Simulation summary

crystal & symmetry & case & theory & remark & result & experimental value \\
\hline
rock salt ScN & Fm$\bar{3}$m & +3% biaxial strain in the (111) plane, other dimensions held & DFT-PBE & without LO-TO splitting & highest Γ-point phonon frequency 223 1/cm & ScN (Fm-3m): highest zone-centre phonon 340.7 cm⁻¹ (film, spectroscopic ellipsometry) \\
trigonal Cu$_{3}$S$_{2}$Se & P3m1 & at 3 GPa & PET-OMat-S (machine-learned potential) & - & elastic constant C$_{44}$ 8.60 GPa; Poisson's ratio (Voigt–Reuss–Hill average) 0.451; longitudinal wave velocity of the polycrystalline aggregate 4.529 km/s; aggregate shear-wave velocity V$_{S}$ 1.351 km/s; Debye temperature from elastic constants 175.2 K & - \\
monoclinic ordered In$_{2.5}$Al$_{0.5}$N$_{2}$As & Cm & - & PET-OMAD-S (machine-learned potential) & - & ΔE$_{f}$ -0.07 eV per atom & - \\
monoclinic ordered InSe$_{0.5}$S$_{0.5}$ & P2$_{1}$/m & - & HSE06@PBE & - & theoretical E$_{g}$ 1.27 eV & - \\
tetragonal ordered Sn$_{0.1}$Si$_{0.9}$ & I$\bar{4}$m2 & -0.5% uniaxial strain along [001] & PET-MAD-S 1.6 (machine-learned potential) & - & lowest q = 0 optical phonon frequency ν$_{opt}$ (minus sign if imaginary) 78.06 1/cm & - \\
monoclinic ordered MoS$_{1.5}$Se$_{0.5}$ & P2$_{1}$/m & +1.5% uniaxial strain along [010] & r2SCAN+rVV10 & - & theoretical lowest direct band-gap energy E$_{dir}$ 1.467 eV & - \\
tetragonal SiO$_{2}$ & I4$_{1}$/amd & - & LDA (VWN) & - & theoretical lowest direct band-gap energy E$_{dir}$ 6.407 eV & SiO2 (P42/mnm): optical gap 8.75 eV (single crystal, 290 K, optical absorption threshold) \\
trigonal Ti$_{2}$TaWN$_{4}$ & P3m1 & +3% biaxial strain in the (0001) plane & DFT-PBEsol & - & mean density of states in a window of roughly ±0.2 eV centred on E$_{F}$ 0.433 states/eV per atom; E$_{strain}$ 39.14 meV/atom; average in-plane stress (tensile positive) 20.05 GPa & - \\